Simulation summary

DFT (LDA) run on TiVCd (I4mm, tetragonal) finished: density of states within about 0.2 eV of the Fermi level = 1.035 states/eV per atom, mean Fermi velocity = 2.499 10⁵ m/s
DFT-PBEsol run on CoAg2Cu (Pmm2, orthorhombic), at 3 GPa finished: density of states within about 0.2 eV of the Fermi level = 0.933 states/eV per atom, spin polarisation near the Fermi level = -67.09 %, largest spin moment on one atom = 1.596 μB
revPBE run on CoFe (P-6m2) (remark: doubtful: it includes the strain energy of another functional's geometry) finished: formation energy = 0.28 eV per atom
DFT-PBEsol run on Ga5AlN4P2 (P3m1, trigonal), -3% biaxial strain in the (0001) plane finished: density of states within about 0.4 eV of the Fermi level = 0.098 states/eV per atom
PBE0@PBE run on Bi2SbTe3 (P3m1, trigonal), +1% biaxial strain in the (0001) plane (remark: doubtful: the step to a band edge, which was taken from another method's bands, may not hold here) finished: calculated band gap = 0.53 eV
r²SCAN+D4 run on AlGaO3 (R3c, rhombohedral) finished: calculated smallest direct gap = 4.771 eV [experimental value: AlGaO3 (alloy, R-3c): band gap = 6.45 eV (film, XPS energy-loss onset)]
DFT-PBEsol run on ZrSSe, two-dimensional structure finished: lowest optical phonon at the zone centre (negative if imaginary) = 112.4 cm⁻¹
BLYP+D3(BJ) run on HgTe (P3221) finished: volume = 28.7 Å³ per atom [experimental value: HgTe (F-43m): volume = 33.70 Å³/atom (diffraction)]
SevenNet-0 (machine-learned potential) run on SbGaN2 (P3m1) (remark: without LO-TO splitting) finished: highest zone-center phonon frequency = 590 cm⁻¹
r²SCAN+rVV10 run on TaSnSe4 (P-3m1, trigonal) finished: density of states within about 0.2 eV of the Fermi level = 0.330 states/eV per atom
DFT-PBEsol run on BaMg2Bi2 (P-3m1, trigonal), +1.2% uniaxial strain along [0001] finished: calculated smallest direct gap = 0.609 eV
DFT (LDA) run on BP (P-6m2, hexagonal), -2% biaxial strain in the (0001) plane (remark: without LO-TO splitting) finished: highest zone-center phonon frequency = 1068 cm⁻¹ [experimental value: unstrained BP (zinc blende, F-43m): highest zone-centre phonon = 794 cm⁻¹ (300 K, Raman scattering)]
PET-OMat-S (machine-learned potential) run on cuprite Cu2O, -0.75% biaxial strain in the (001) plane finished: energy relative to the unstrained cell = -0.193 meV/atom, mean in-plane stress, positive in tension = 0.300 GPa
PBE+D3(BJ) run on Ca2CdSnF8 (P4mm, tetragonal), on the lattice of Ca2PbSnF8 finished: mean distance to the nearest neighbour = 2.237 Å, mean distance from the Cd site to its 5 nearest neighbours = 2.169 Å
DFT-PBE run on WSnS3Te (P3m1, trigonal) (remark: doubtful: it includes the strain energy of another functional's geometry) finished: formation energy = -0.16 eV per atom
DFT-PBEsol run on NiAs-type MoN (P63/mmc) finished: lattice constant a = 2.833 Å, lattice constant c = 5.639 Å, density = 9.317 g/cm³, mean distance to the nearest neighbour = 2.159 Å [experimental value: MoN (hexagonal): density = 9.2 g/cm³ (298 K)]
PBE+D3 run on In2Ga3AlN6 (P3m1, trigonal), +1.6% biaxial strain in the (11-20) plane finished: mean electron effective mass = 0.09 electron masses
CHGNet 0.3.0+D3(BJ) (machine-learned potential) run on PbZrO3 (Amm2, orthorhombic), -0.8% biaxial strain in the (001) plane finished: volume = 14.9 Å³ per atom [experimental value: unstrained PbZrO3 (Amm2): volume = 14.36 Å³/atom (diffraction)]
DFT-PBEsol run on HfNb2N3 (I4/mmm, tetragonal), +0.5% biaxial strain in the (110) plane finished: calculated band gap = 0.00 eV
DFT-PBE run on Mg6CdS7 (R-3m) finished: mean electron effective mass = 0.43 electron masses
DFT (LDA) run on CuGaAsCl (R3m, rhombohedral) (remark: without LO-TO splitting) finished: highest zone-center phonon frequency = 318 cm⁻¹
PET-OMAD-S (machine-learned potential) run on Ti2VTa2C5 (R-3m, rhombohedral) finished: formation energy = -0.78 eV per atom
GFN1-xTB (tight binding) run on SiSn (P3m1), -2% biaxial strain in the (11-20) plane finished: volume = 26.7 Å³ per atom
MACE-MPA-0 (machine-learned potential) run on ilmenite-type MgSiO3, +1.5% biaxial strain in the (0001) plane finished: volume = 9.3 Å³ per atom [experimental value: unstrained MgSiO3 (R-3): volume = 8.75 Å³/atom (diffraction)]
PBE+D3(BJ) run on SrBaPb2S6 (I-42m, tetragonal) (remark: doubtful: it includes the strain energy of another functional's geometry) finished: formation energy = -1.06 eV per atom
PET-OMat-S (machine-learned potential) run on LiCoO2 (P4/mmm, tetragonal) finished: volume = 8.5 Å³ per atom [experimental value: LiCoO2 (R-3m): volume = 8.04 Å³/atom (298 K, diffraction)]
DFT (LDA) run on B2TaNbO8 (I-4m2, tetragonal) finished: hole mass (harmonic mean over directions) = 1.803 m_e, shear modulus (Hill average) = 167.6 GPa, Young's modulus (Hill average) = 424.3 GPa, elastic constant C11 = 607.3 GPa, elastic constant C12 = 47.13 GPa
PET-MAD-S 1.6 (machine-learned potential) run on Ga5P2As2Sb (Imm2, orthorhombic) finished: volume = 22.8 Å³ per atom
DFT-r2SCAN run on Cd2TeSe (P-4m2) finished: lattice constant a = 4.495 Å, lattice constant c = 6.325 Å, density = 5.606 g/cm³, mean distance to the nearest neighbour = 2.717 Å, shortest distance from Se to its first shell of neighbours = 2.685 Å, longest distance from Se to its first shell of neighbours = 2.685 Å
PBE+D3(BJ) run on WS2 (P63/mmc, hexagonal), +1.5% biaxial strain in the (0001) plane finished: volume = 17.9 Å³ per atom [experimental value: unstrained WS2 (P63/mmc): volume = 17.68 Å³/atom (diffraction)]
GW (G0W0@PBE) run on BiScO3 (P3m1) finished: calculated smallest direct gap = 1.924 eV
CHGNet 0.3.0 (machine-learned potential) run on Ti5NiBSi2 (Amm2, orthorhombic), +2% biaxial strain in the (001) plane finished: volume = 14.1 Å³ per atom